Computed values

Within HSE06, Ga3Sc2AlPN5 (P3) (+4.5% biaxial strain in the (11-20) plane) is found to have a computed lowest direct band-gap energy E_dir of 3.066 eV. polar orthorhombic ZrO2 was studied in r2SCAN+rVV10, where its computed lowest direct band-gap energy E_dir equals 4.462 eV. Experimentally, ZrO2 (monoclinic, P21/c) has a smallest direct gap of 5.3 eV (electron energy loss spectroscopy). Within revPBE, Cd4SSeTe2 (P3m1) (+1% uniaxial deformation along [0001]) is found to have a computed lowest direct band-gap energy E_dir of 0.253 eV. Within HSE06@PBE, a sheet of W2SeTe3 (+0.75% uniaxial strain in its plane, at right angles to a shortest lattice vector) is found to have a computed lowest direct band-gap energy E_dir of 1.640 eV. Al3As2Sb (Imm2) (-1% uniaxial strain along [010]) was studied in PBEsol, where its computed lowest direct band-gap energy E_dir equals 0.984 eV. NaLuTi2O6 (Amm2) (at 2.5 GPa) was studied in HSE06, where its computed lowest direct band-gap energy E_dir equals 4.472 eV. Within HSE06, Al4P2AsSb (Pmm2) (-2% biaxial strain in the (010) plane) is found to have a computed lowest direct band-gap energy E_dir of 0.999 eV. MgGeN2 (P3m1) ((0001) plane strained biaxially by +1%, remaining dimensions unchanged) was studied in GLLB-SC, where its computed lowest direct band-gap energy E_dir equals 1.136 eV. Measurements on MgGeN2 (Pna21) find a band gap of 4.28 eV (film, optical transmittance). layered α-LiAlO2 (biaxially strained by +0.75% in the (0001) plane) was studied in HSE06@PBE, where its computed lowest direct band-gap energy E_dir equals 8.243 eV. Mg2CdZnO4 (P3m1) (at 1.5 GPa) was studied in GW (G0W0@PBEsol), where its computed lowest direct band-gap energy E_dir equals 2.182 eV. MgHfTiO5 (Amm2) was studied in AM05, where its computed lowest direct band-gap energy E_dir equals 3.189 eV. Within LDA, InGa3Al2As6 (P3m1) (+1% biaxial strain in the (11-20) plane) (remark: doubtful: the gap is so narrow that the bands may be crossed or inverted) is found to have a computed lowest direct band-gap energy E_dir of 0.038 eV. Within HSE06@PBE, ferroelectric LiTaO3 (biaxially strained by +2.4% in the (11-20) plane) is found to have a computed lowest direct band-gap energy E_dir of 5.460 eV. Measurements on unstrained LiTaO3 (R3c) find a smallest direct gap of 4.9 eV (298 K). An ultrathin sheet of HfSTe (+1.5% in-plane biaxial strain) was studied in r2SCAN, where its computed lowest direct band-gap energy E_dir equals 1.214 eV. Within HSE06, ScInN2 (R-3m) (at 4 GPa) is found to have a computed lowest direct band-gap energy E_dir of 3.977 eV. Within PBE+D4, Cs2SiF6 (Fm-3m) is found to have a computed lowest direct band-gap energy E_dir of 7.247 eV. Within LDA, AlBN2 (Cm) is found to have a computed lowest direct band-gap energy E_dir of 2.326 eV. In4Se3S (Cm) was studied in r2SCAN+D3(BJ), where its computed lowest direct band-gap energy E_dir equals 0.944 eV. Within MS2, CoAlO3 (R-3) is found to have a computed lowest direct band-gap energy E_dir of 2.740 eV. Within HSE06@PBE, an ultrathin sheet of WMoS4 is found to have a computed lowest direct band-gap energy E_dir of 2.394 eV. gamma-WO3 (biaxially strained by +1% in the (001) plane) was studied in HSE06@PBE, where its computed lowest direct band-gap energy E_dir equals 2.934 eV. When unstrained WO3 (P21/c) is measured, the smallest direct gap is 3.5 eV (direct optical gap, photoelectrochemical). Within PBE, BaSeO4 (F-43m) is found to have a computed lowest direct band-gap energy E_dir of 3.320 eV. Within GW (G0W0@PBE), WMoSTe3 (P3m1) is found to have a computed lowest direct band-gap energy E_dir of 1.151 eV. Within r2SCAN, 2H-SiC (P63mc) is found to have a computed lowest direct band-gap energy E_dir of 4.487 eV. In experiments on SiC (cubic, F-43m), the smallest direct gap is 6.0 eV (300 K).